At the r2SCAN level, CaPd4Sb2 in P4_2/mnm, #136 shows a shear modulus of 31.2 GPa, a Young's modulus of 85.6 GPa, a Poisson ratio of 0.37, a density of 8.61 g/cm³, a hydrostatic bulk modulus of 109 GPa and a universal anisotropy index of 1.0.

According to r2SCAN, pyrite-type IrTe2 has a shear modulus of 61.2 GPa, a Young's modulus of 157 GPa, a Poisson ratio of 0.28, a density of 10.8 g/cm³, a hydrostatic bulk modulus of 121 GPa and a universal anisotropy index of 0.18. Experimentally, it has a bulk modulus of 126 GPa (powder). Experimentally, IrTe2 (P-3m1) has a density of 10.3 g/cm³ (X-ray density).